As measured, Li2PbGeS4 (I-42m) has a band gap of 2.41 eV (tetragonal) and a density of 4.244 g/cm³ (tetragonal, 173 K, calculated from X-ray cell). Li2PbGeS4 (I-42m) was studied in HSE06+D3, where its calculated min. direct gap equals 3.11 eV, its calculated energy gap including spin-orbit interaction equals 2.19 eV, its crystallographic density D$_x$ equals 4.46 g/cc and its formation energy with respect to competing phases equals -26 meV atom⁻¹.

In experiments on ScRu (Pm-3m), the formation enthalpy is -89 kJ/mol (give or take 0.023, by direct synthesis calorimetry). B2 ScRu (Pm-3m) was studied in r2SCAN+rVV10, where its ΔH$_f$ equals -0.5 eV/atom.

The (110) surface of intermetallic Ho$_3$Tl$_5$ (Cmcm) was studied in r2SCAN, where its surface energy per unit area equals 0.8 J/m².

Within r2SCAN, Mg$_3$SeTe$_2$ (Cmc2$_1$) is found to have an ion-clamped dielectric constant (r²SCAN) of 4.78.

In the lab, CsGaS2 (C2/c) shows a volume of 30.83 Å³/atom (diffraction). CsGaS$_2$-mC16 was studied in r2SCAN, where its volume equals 32 Å^3/atom.

magnesium gold oxide (MgAu$_2$O$_4$) (I4$_1$/amd) was studied in r2SCAN+U+rVV10, where its bulk modulus equals 89 GPa.

In the lab, LaNbO4 (C2/c) shows a density of 5.906 g/cm³ (monoclinic, powder, X-ray density, XRD unit cell). fergusonite LaNbO$_4$ (C2/c) was studied in r2SCAN, where its crystallographic density D$_x$ equals 5.85 g/cc, its formation energy with respect to competing phases equals -84 meV atom⁻¹ and its cohesion energy equals 7.05 eV/atom.

Within r2SCAN, intermetallic Sr$_3$Cu$_3$Zn (Imm2) is found to have a ΔH$_f$ of -0.1 eV/atom.

thallium copper zirconium selenide (Tl$_2$Cu$_2$Zr$_3$Se$_8$) (C2/m) was studied in an optimally tuned hybrid (PBE-based, with a spin-orbit correction), where its calculated difference between the minimum direct gap and the fundamental gap with the optimally tuned hybrid functional equals 0.11 eV.

GeP$_4$SnZn$_2$ (I$\bar{4}$) was studied in r2SCAN, where its ΔH$_f$ equals -0.3 eV/atom.

CuCdAlTe3 (C2221) was studied in an optimally tuned hybrid with spin-orbit coupling, where its calculated bandgap equals 2.1 eV.

zirconium nickel germanide (Zr$_3$Ni$_4$Ge$_4$) (Immm) was studied in r2SCAN, where its elastic shear modulus equals 96 GPa and its Young's modulus of elasticity equals 242 GPa.

Within the study of adsorption in HSE06 (starting from r2SCAN's structures), the (111) surface of gadolinium aluminum oxide (Gd$_3$AlO) (Pm$\bar{3}$m) (slab: large) is found to have a CO adsorption energy (HSE06) of -2.54 eV.

Within r2SCAN+rVV10, scandium gallium oxide (Sc$_4$Ga$_2$O) (I4/mmm) is found to have a ΔH$_f$ of -1.4 eV/atom.

Ba3SrTi4O12 (I4mm) (start: r²SCAN) was studied in GW (G0W0@r2SCAN), where its calculated bandgap equals 3.6 eV.

A neutral S monovacancy in thallium neodymium sulfide (TlNdS$_2$) (R$\bar{3}$m) was studied in r2SCAN+rVV10 (remark: 4f moments left out), where its M$_{tot}$(with vacancy) − M$_{tot}$(pristine) equals 0.00 Bohr magnetons.

Within r2SCAN, the (201) surface of dysprosium indium germanide (Dy$_2$InGe$_2$) (P4/mbm) is found to have a surface energy per unit area of 0.9 J/m².

The N interstitial in scandium indium oxide (Sc$_4$In$_2$O$_9$) (P$\bar{3}$c1) was studied in r2SCAN, where its binding energy E$_b$ of one inserted N atom equals -4.42 eV, its effective volume of one added nitrogen atom equals 6.7 Å3 and its net spin moment change of the simulation cell after inserting one nitrogen atom equals 1 Bohr magnetons.

Within PBEsol, BCaNNi (P4/nmm) is found to have a magnetic moment of 0.0 μ_B/atom.

Within r2SCAN, titanium manganese germanide (TiMn$_6$Ge$_6$) (P6/mmm) is found to have an elastic shear modulus of 99 GPa and a Young's modulus of elasticity of 240 GPa.

Within r2SCAN, the (01-15) surface of Ti2VMo2 (R-3m) is found to have a surface energy per unit area of 2.4 J/m².

Within r2SCAN, O$_5$SiV$_2$ (P$\bar{1}$) (element: O) is found to have an energy to create one oxygen vacancy on a crystal facet of 4.99 eV.

In the lab, InSb (F-43m) shows a cohesive energy of 523 kJ/mol. In the lab, InSb (cubic -43m, F-43m) shows a density of 5770 kg/m³. wurtzite InSb (P63mc) was studied in r2SCAN, where its crystallographic density D$_x$ equals 5.58 g/cc, its formation energy with respect to competing phases equals 10 meV atom⁻¹ and its cohesion energy equals 2.71 eV/atom.

A substitutional Bi impurity at the Ti site in calcium titanium oxide (CaTi$_2$O$_5$) (Pmmn) was studied in r2SCAN, against HSE06's band edges, where its E$_C$ − E$_D$ equals 2.67 eV, its acceptor transition level relative to the valence band maximum equals 2.57 eV and its depth of the defect's deepest level from the nearer band edge equals 2.26 eV.

Within r2SCAN+U, BaV6O11 (Cmcm) is found to have an energy to create one oxygen vacancy on a crystal facet of 3.79 eV.

Experiment gives Ag3SnP7 (P21/m) a volume of 19.82 Å³/atom (diffraction). Within r2SCAN, Ag3SnP7 (P21/m) is found to have a volume of 20 Å^3/atom.

calcium cadmium selenide (CaCdSe$_2$) (P$\bar{4}$m2) was studied in r2SCAN+rVV10, where its ΔH$_f$ equals -1.3 eV/atom.

Within r2SCAN+rVV10, Sb2POF13 (P21/c) is found to have a volume of 15 Å^3/atom.

Within r2SCAN, intermetallic KRh$_2$Sn (P6$_3$/mmc) is found to have an elastic shear modulus of 19 GPa and a Young's modulus of elasticity of 50 GPa.

Within HSE06 with spin-orbit coupling where it matters, at 300 K, Dy2ScNbO7 (Imma) (remark: without spin-orbit coupling) is found to have a conduction-band DOS effective mass from HSE06 of 0.96 mₑ.

Within r2SCAN, Ti9O17 (P-1) (remark: the magnetic order is undecided) is found to have a magnetic moment of 0.0 μ_B/atom.

Within HSE06, PPbRbS$_4$ (P2$_1$2$_1$2$_1$) is found to have a calculated min. direct gap of 3.38 eV and a calculated energy gap including spin-orbit interaction of 2.93 eV.